First-principles data

When BaFeSO6 (P312) is calculated with r²SCAN, the crystal density is 4.726 g/cm^3, the mean nearest-neighbour distance is 1.803 Å, the length of lattice vector a is 4.758 Å, the unit cell dimension c is 5.757 Å and the average nearest-neighbor distance at the 6-coordinate S site is 1.673 Å.
We ran HSE06 on trigonal ZrVN (P3m1, no. 156) and found that its mean atomic volume is 13 Å^3/atom.
We ran r²SCAN+SOC on rhombohedral Pt₆SnPb₅ (R32, no. 155) and found that its mean atomic volume is 22 Å^3/atom.
When monoclinic LuTaSe₄ (P2/c, no. 13) is calculated with HSE06, the calculated minimum vertical band gap is 1.204 eV.
When tetragonal LaHfIr₂ (P4/mmm, no. 123) is calculated with HISS, the lowest ω_opt(Γ) (< 0 if imaginary) is 79.56 cm^-1.
When 1T-HfSe2 (P-3m1) (+1.6% uniaxial strain along [1-100]) is calculated with PET-MAD-S 1.6+D3(BJ) (machine-learned potential), the lowest ω_opt(Γ) (< 0 if imaginary) is 109.4 cm^-1.
We ran PBEsol on orthorhombic BaPbLu₄O₈ (Amm2, no. 38) and found that its me* is 0.69 m_e.
When hexagonal VNb₄N₅ (P6̄m2, no. 187) is calculated with LDA, the calculated band gap is 0.0 eV.
When tetragonal ZrInZn₂ (I4̄m2, no. 119) is calculated with PBEsol, the (ρλ)_avg over directions is 9.126 10⁻¹⁶ Ω m², the bulk resistivity × MFP, basal plane is 9.934 10⁻¹⁶ Ω m², the ρλ figure of merit for c-axis transport is 7.849 10⁻¹⁶ Ω m², the Poisson's ratio (Voigt–Reuss–Hill average) is 0.370, the longitudinal sound velocity vl (polycrystalline) is 4.123 km s⁻¹ and the speed of sound (shear waves, polycrystal) is 1.874 km s⁻¹.
We ran PET-OMat-S (machine-learned potential) on orthorhombic In₃Ni₂ (Immm, no. 71) and found that its E_f is 0.0 eV/atom. Experiment gives In3Ni2 (P-3m1) a formation enthalpy of -104 kJ/mol (at 298 K).
We ran HSE06 on rhombohedral germanium(IV) selenide (GeSe₂) (R3̄m, no. 166) and found that its calculated band gap is 0.0 eV. In the lab, GeSe2 (amorphous) shows an optical gap of 2.25 eV.
We ran HSE06 on rhombohedral ordered Cd₀.₅Hg₀.₅S (R3m, no. 160) (pressure: 3 GPa) and found that its mean atomic volume is 25 Å^3/atom.
When tetragonal Hf₄SiP (I422, no. 97) is calculated with WC, the E_f is -0.9 eV/atom.
We ran r²SCAN on Gd4O4SeS (C2/m) and found that its reciprocal of the direction-averaged inverse hole effective mass is 0.761 m_e, its G_VRH is 63.89 GPa, its Young's modulus E in the Hill approximation is 162.2 GPa, its ω_max(Γ) of the simulation cell is 501.6 cm^-1, its largest atomic spin magnetic moment is 6.924 Bohr magnetons and its mixing enthalpy with respect to P3̄m1 Gd₂O₂S and P3̄m1 Gd₂O₂Se is 5.082 meV per atom.
When tetragonal NaBaSeF (P4/nmm, no. 129) is calculated with PBEsol, the incompressibility is 40 GPa.
When rhombohedral ordered CdS₀.₂Te₀.₈ (R3m, no. 160) is calculated with PET-MAD-S 1.6 (machine-learned potential), the isotropic average of the lattice thermal conductivity tensor at room temperature is 2.953 W m⁻¹ K⁻¹, the phonon thermal conductivity κph in the plane normal to c at room temperature is 2.953 W m⁻¹ K⁻¹ and the isotopically pure lattice thermal conductivity κ_pure at room temperature, averaged over x, y and z is 2.983 W m⁻¹ K⁻¹.
When orthorhombic Ti₃Nb₃Pt₂ (Pmm2, no. 25) is calculated with r²SCAN, the electron-phonon coupling constant λ is 0.280 and the electron mean free path at room temperature is 6.537 nm.
We ran r²SCAN on rhombohedral SnZrI₆ (R3̄, no. 148) and found that its E_f is -1.0 eV/atom.
When monoclinic CsRbLi₄Cl₆ (C2/m, no. 12) is calculated with TPSS (remark: doubtful: it includes the strain energy of another functional's geometry), the E_f is -1.9 eV/atom.
When Ba2HfZrO6 (Fm-3m) is calculated with RS-DDH, the calculated minimum vertical band gap is 5.287 eV.
We ran r²SCAN on monoclinic ordered Ga₀.₅Al₀.₂₅In₀.₂₅As₀.₇₅Sb₀.₂₅ (Cm, no. 8) and found that its mean nearest-neighbour (NN) distance of aluminum for a coordination number of 4 is 2.507 Å and its mean nearest-neighbour (NN) distance of indium for a coordination number of 4 is 2.669 Å.
When tetragonal BeZnS₂ (P4̄m2, no. 115) is calculated with PBEsol, the calculated band gap is 2.9 eV.
When tetragonal ZrVW (P4/nmm, no. 129) is calculated with PBEsol (remark: without LO-TO splitting), the highest phonon wavenumber at q = 0 (without LO–TO splitting) is 281 cm^-1.
We ran r²SCAN on Lu4Cu4O4SSe3 (P4mm) and found that its mean atomic volume is 15 Å^3/atom.
We ran PBEsol on Mg2SnGeP4 (I-4) and found that its lowest ω_opt(Γ) (< 0 if imaginary) is 88.89 cm^-1, its average high-frequency dielectric constant is 9.622, its isotropic average of the lattice thermal conductivity tensor at room temperature is 13.14 W m⁻¹ K⁻¹, its phonon thermal conductivity κph in the plane normal to c at room temperature is 12.72 W m⁻¹ K⁻¹, its c-axis lattice thermal conductivity at room temperature is 13.97 W m⁻¹ K⁻¹ and its isotopically pure lattice thermal conductivity κ_pure at room temperature, averaged over x, y and z is 13.68 W m⁻¹ K⁻¹.
We ran PET-MAD-S 1.6 (machine-learned potential) on HfTeH2 (R3m) and found that its mean atomic volume is 14 Å^3/atom.
We ran r²SCAN on tetragonal gallium orthoniobate (GaNbO₄) (I4̄, no. 82) (-1% uniaxial deformation along [110]) (remark: without LO-TO splitting) and found that its highest phonon wavenumber at q = 0 (without LO–TO splitting) is 1032 cm^-1.
We ran LDA on tetragonal KCdI₂Br (P4/mmm, no. 123) and found that its incompressibility is 28 GPa.
When rhombohedral SrSnF₆ (R3̄, no. 148) (in the unit cell of BaSnF₆) is calculated with M06-2X, the calculated band gap is 10.9 eV.
We ran HSE06 on Ba4SeS3I4 (C2) and found that its crystal density is 4.468 g/cm^3, its mean nearest-neighbour distance is 2.941 Å, its length of lattice vector a is 19.12 Å, its b lattice parameter is 6.279 Å, its unit cell dimension c is 8.169 Å and its conventional unit cell angle β is 111.0 degrees.
We ran PBEsol+D3 on tetragonal ordered Na₀.₅Li₁.₅Te (P4̄m2, no. 115) and found that its mean atomic volume is 24 Å^3/atom.
When cubic ordered LaSe₀.₇₅S₀.₂₅ (Pm3̄m, no. 221) is calculated with HSE06, the calculated band gap is 0.0 eV.